Crystal; Symmetry; Method; Atomic volume [Å³/atom]; expt.
ZrHfO4; Cmmm; DFT-PBE; 13; -
orthorhombic RuNiSi2; Pmn2_1; DFT-PBE; 13; -
hexagonal TiSiC2; P6_3mc; DFT-PBEsol; 12; -
β-cristobalite silica; Fd-3m; MACE-MPA-0 (machine-learned potential); 17; volume 15.04 Å³/atom (diffraction)